A sheet of Mg3ICl5 [P31m] (1 layer) was studied in PBEsol+D3 (remark: doubtful), where its ionization energy equals 7.5 eV.

Bi substituting for Sn (next to 3 Se and 3 Te) in Sn2S2SeTe [P3m1] (under -0.75% of biaxial strain in the (0001) plane (on the ordered crystal's own axes), 25% Bi) was studied in revPBE+D3(BJ), where its mean density of states in a window of roughly ±0.4 eV centred on EF equals 0.315 states/eV per atom.

Within DFT (PBEsol), a (010) slab of ordered Hf0.5Ti0.5Si2 [Amm2, no. 38] (film 7.2 angstroms in thickness) is found to have a surface energy γ of 2.2 J/m^2.

Within DFT (PBEsol), a (001) slab of C49 TiSi2 [Cmcm, no. 63] (film 3.6 angstroms in thickness) (remark: doubtful) is found to have a mean density of states in a window of roughly ±0.2 eV centred on EF of 0.651 states/eV per atom.

The (110) surface of KRbAu2 [Fm-3m] (14.5 Å film) was studied in DFT (PBE), where its electron affinity χ equals 2.9 eV.

Within DFT (PBE), RbO3Cl [R3m, no. 160] is found to have an average ε∞ of 2.296, a n_avg (long-wavelength limit, mean over directions) of 1.515 and a birefringence (ne − no) of -0.119. As measured, it has a refractive index of 1.572 (at 589 nm, in the basal plane).

The neutral Li interstitial in TaSiC2 [R3m, no. 160] (28 atoms per supercell) was studied in optB88-vdW, where its mean density of states in a window of roughly ±0.4 eV centred on EF equals 0.296 states/eV per atom.

A (001) slab of pyrite-type PdAs2 (film 6.0 angstroms in thickness) was studied in optB88-vdW, where its electron affinity χ equals 4.9 eV.

A (010) slab of ordered Ga0.25Al0.75 [C2/m, no. 12] (film 5.8 angstroms in thickness) was studied in DFT (PBE), where its mean nearest-neighbour (NN) spacing equals 2.822 Å, its slab thickness between the outermost nuclei equals 4.640 Å and its minimum atomic pair distance r_min equals 2.802 Å.

Within WC, S-site Cl in ordered GeS0.5Se0.5 [Pmn21, no. 31] (Cl doping level: 12.5%) is found to have a theoretical largest energy gap near the Fermi level of 0.527 eV and a theoretical HOMO-LUMO energy gap ΔEHL of 0.000 eV. When undoped GeS0.5Se0.5 (alloy, Pnma) is measured, the band gap is 1.28 eV (optical absorption).

Within DFT (PBE), Al2Ga2PAs2Sb [P2] is found to have a theoretical Vickers hardness (Hv, empirical model) of 5.760 GPa, a polycrystalline longitudinal sound velocity of 5.172 km s⁻¹, an isotropic aggregate VS of 3.009 km s⁻¹ and a ΘD (elastic) of 342.5 K.

Within WC, a two-dimensional structure of Pb2CdBr6 is found to have a theoretical band gap of 2.9 eV.

Ti-site Zr in β-TiCl3 (Zr doping level: 25%) was studied in rev-vdW-DF2, where its a equals 6.209 Å, its length of lattice vector c equals 5.748 Å, its mean distance between the dopant and its 6 nearest neighbours equals 2.507 Å and its change in average atomic volume equals 3.055 %.

Within DFT (r2SCAN), a neutral Ga vacancy in alpha2-GaTi3 (24-atom host supercell, Ti-rich regime) is found to have a formation enthalpy of 2.8 eV.

Within PBE+D3(BJ), a neutral Se vacancy in TaMoS2Se2 [P-6m2] (24-atom cell) is found to have an average displacement of first-nearest-neighbor atoms away from the defect site of -0.099 Å and a largest atomic shift in the host crystal of 0.132 Å.

A (001) slab of ordered Hf0.2Ti0.8N [Immm, no. 71] (film 15.3 angstroms in thickness) was studied in DFT (PBE), where its mean nearest-neighbour (NN) spacing equals 2.086 Å, its slab thickness between the outermost nuclei equals 13.74 Å and its minimum atomic pair distance r_min equals 2.011 Å.

A neutral Cd vacancy in HCdOCl [P63mc] (32-atom cell, from the pure elements) was studied in RPBE (remark: doubtful: it includes the strain energy of another functional's geometry), where its formation enthalpy equals 5.8 eV.

Within DFT (PBE), a (110) slab of Al4W [I4/m, no. 87] (film 13.9 angstroms in thickness) is found to have a mean nearest-neighbour (NN) spacing of 2.675 Å, a slab thickness between the outermost nuclei of 12.83 Å and a minimum atomic pair distance r_min of 2.639 Å.

Within HSE06@PBE, Zn2MgS3 [Cc, no. 9] is found to have a theoretical direct gap Eg,dir of 3.875 eV.

A (10-10) slab of wurtzite InSb (film 8.1 angstroms in thickness) was studied in LAK (remark: doubtful: it includes the strain energy of another functional's geometry), where its surface energy γ equals 0.4 J/m^2.

A thin film exposing the (001) face of Sn2Ni3Cu (t_film ≈ 13 Å, surface ∥ parent {001}_tet, In replacing the outermost Sn) was studied in DFT (LDA), where its mean density of states in a window of roughly ±0.2 eV centred on EF equals 0.647 states/eV per atom.

ZnBeSTe [Cm, no. 8] was studied in DFT (PBEsol), where its cell volume per atom equals 20 Å³/atom.

Within RPBE, a (11-20) slab of CuPt-ordered GaP0.5As0.5 (film 6.0 angstroms in thickness) is found to have an ionization energy of 5.0 eV.

Within DFT (PBEsol), L12 In3Sc is found to have an a of 4.454 Å, a crystallographic density Dx of 7.321 g cm⁻³, a mean nearest-neighbour (NN) spacing of 3.149 Å and a minimum atomic pair distance r_min of 3.149 Å. Measurements on it find a = 4.46 Å (diffraction).

Within DFT (PBEsol), tetragonal AuCsCl3 perovskite is found to have an a of 7.311 Å and a length of lattice vector c of 10.82 Å. In experiments on AuCsCl3 (I4/mmm), a = 7.49, c = 10.87 Å (tetragonal perovskite superlattice).

Within RPBE, Ga7Pt3 [Im-3m, no. 229] is found to have a mean density of states in a window of roughly ±0.4 eV centred on EF of 0.221 states/eV per atom.

Within DFT (PBEsol), Mg2Cd6S3Se5 [Cm] (remark: doubtful: it includes the strain energy of another functional's geometry) is found to have a formation energy from the elements of -0.7 eV/atom.

Within revPBE+D3(BJ), BiAgO2 [R-3m, no. 166] is found to have a theoretical band gap of 1.0 eV.

orthorhombic PtSi [Pnma] was studied in DFT (r2SCAN), where its a equals 5.621 Å, its unit-cell edge length b equals 3.614 Å and its length of lattice vector c equals 5.946 Å. When it is measured, a = 5.577 Å (diffraction, on the paper's own axes).

Within DFT (PBEsol), the neutral F interstitial in NaI [Fm-3m, no. 225] (32-atom host supercell, Na-rich regime) is found to have a formation enthalpy of -1.2 eV.

Within SevenNet-l3i5 (machine-learned potential), ScLuYLaO6 [R3, no. 146] is found to have a formation energy from the elements of -3.5 eV/atom.

Pd [Fm-3m, no. 225] was studied in DFT (r2SCAN) (remark: doubtful: the average over energy may be far from the value at the Fermi level itself, and can even change the other way), where its mean density of states in a window of roughly ±0.4 eV centred on EF equals 1.568 states/eV per atom.